DFT results

Within r²SCAN-L, WCu3 (space group Fm-3m, cubic) ((001) biaxial strain, ε∥ = -3.6%, ε⊥ = 0) is found to have an average DOS within approximately ±0.2 eV of the Fermi level of 0.553 states/eV per atom, a mean Fermi velocity ⟨vF⟩ of 3.596 10⁵ m/s, a ΔE vs. the undeformed cell of 47.06 meV/atom and an average in-plane stress (σxx + σyy)/2 (tensile > 0) of -17.39 GPa. Sr2TeSeV4O16 (space group C2/m, monoclinic) (under 1.5 GPa pressure) was studied in r2SCAN, where its lattice parameter along the a axis equals 16.48 Å, its b-axis lattice constant equals 5.715 Å, its cell length c equals 8.384 Å, its density equals 3.984 g/cm³, its average nearest-neighbor distance equals 1.804 Å and its shortest bond length from O to its first coordination sphere equals 1.648 Å. Within MACE-MPA-0 (machine-learned potential), Zr2Pt7 (space group C2/m) is found to have a lowest optical phonon frequency at Γ (imaginary shown as negative) of -70.97 cm⁻¹. Within SCAN+rVV10, PtNi3 (space group I4/mmm) (no spin) (remark: doubtful: it includes the strain energy of another functional's geometry) is found to have a relative energy E_rel (FM-initialized state taken as zero) of 126.1 meV per Ni atom. Within r2SCAN, CrB2 (space group Cmmm, orthorhombic) (UUDD spin arrangement) is found to have a net magnetization of 0.00 μB/atom. Within r2SCAN, Mn4Cu3Al (space group Immm) (at 12 GPa) is found to have a V/N of 10.7 A^3/atom. Tl2NaSmCl6 (space group Fm-3m, cubic) was studied in PBEsol+SOC, where its largest atomic spin magnetic moment equals 4.966 Bohr magnetons and its max. abs. orbital moment on a single atom equals 2.429 Bohr magnetons. Within PBEsol, Fe5Co2Ni (space group R3m, rhombohedral) (ε_biax = +3.6% in the (0001) plane) is found to have a V/N of 11.6 A^3/atom. Within PBEsol, Lu2AlNbO7 (space group Cm, monoclinic) is found to have an incompressibility of 127 GPa. Within r2SCAN, K2O (space group P4_2/mnm, tetragonal) is found to have a V/N of 25.7 A^3/atom. When K2O (Fm-3m) is measured, the volume is 22.22 Å³/atom (diffraction). NaCuSe (space group Cmme) (+2% biaxial strain in the (001) plane) was studied in HSE06+BSE, where its median optical transition energy equals 4.466 eV. CdTeSe2 (space group C2/m) was studied in r²SCAN+D3(BJ), where its θD from the mean sound velocity equals 211.8 K. PbMg5S6 (space group P3m1, trigonal) was studied in PBEsol, where its formation energy per atom equals -1.21 eV atom⁻¹. La2RhIn8 (space group P4/mmm, tetragonal) was studied in LDA, where its average DOS within approximately ±0.4 eV of the Fermi level equals 0.443 states/eV per atom. RuPdSi4 (space group R-3m, rhombohedral) was studied in r2SCAN, where its lattice parameter along the a axis equals 4.027 Å, its cell length c equals 19.68 Å, its density equals 5.764 g/cm³ and its average nearest-neighbor distance equals 2.437 Å. Within r²SCAN+rVV10, FeSn2 (space group Fddd, orthorhombic) is found to have a V/N of 19.4 A^3/atom. Experimentally, FeSn2 (I4/mcm) has a volume of 18.92 Å³/atom (295 K, diffraction). HfHgGa2 (space group P4/mmm, tetragonal) was studied in r2SCAN, where its elastic stiffness constant C13 equals 74.72 GPa, its elastic stiffness constant C33 equals 177.1 GPa, its elastic stiffness constant C44 equals 36.62 GPa, its Poisson's ratio (Voigt–Reuss–Hill average) equals 0.335, its longitudinal wave velocity of the polycrystalline aggregate equals 3.715 km s⁻¹ and its isotropic aggregate VS equals 1.849 km s⁻¹. Within PET-OMat-S (machine-learned potential), Ni2Cu4Al (space group R3m, rhombohedral) is found to have a Hill-averaged shear modulus GH of 56.17 GPa, a modulus of elasticity (Hill average) of 149.5 GPa, an elastic stiffness constant C11 of 232.5 GPa, an elastic stiffness constant C12 of 104.4 GPa, an elastic stiffness constant C13 of 94.28 GPa and an elastic stiffness constant C33 of 272.8 GPa. Within PBEsol, Hf3Sc2In3 (space group Immm, orthorhombic) (remark: without LO-TO splitting) is found to have a top zone-centre optical mode of 256 cm⁻¹. Y4Zn3In (space group R-3m, rhombohedral) (ε_biax = -2% in the (11-20) plane) was studied in SevenNet-l3i5 (machine-learned potential), where its V/N equals 23.5 A^3/atom. Zr2VCu3 (space group P4/mmm) was studied in PET-OMat-S (machine-learned potential) (remark: without LO-TO splitting), where its top zone-centre optical mode equals 209 cm⁻¹. Within PBEsol, Ti5Co2 (space group C2/c, monoclinic) ([010] axis strained uniaxially by +1%) is found to have a V/N of 14.8 A^3/atom. Ti2InGe (space group P4/mmm, tetragonal) was studied in PBEsol, where its average DOS within approximately ±0.2 eV of the Fermi level equals 0.519 states/eV per atom and its mean Fermi velocity ⟨vF⟩ equals 3.857 10⁵ m/s. Ti2Nb3CrN6 (space group P3m1) (on the lattice of Hf2Nb3CrN6) was studied in r2SCAN, where its average DOS within approximately ±0.4 eV of the Fermi level equals 0.437 states/eV per atom, its DOS spin polarization near EF equals 4.60 % and its largest atomic spin magnetic moment equals 2.620 Bohr magnetons.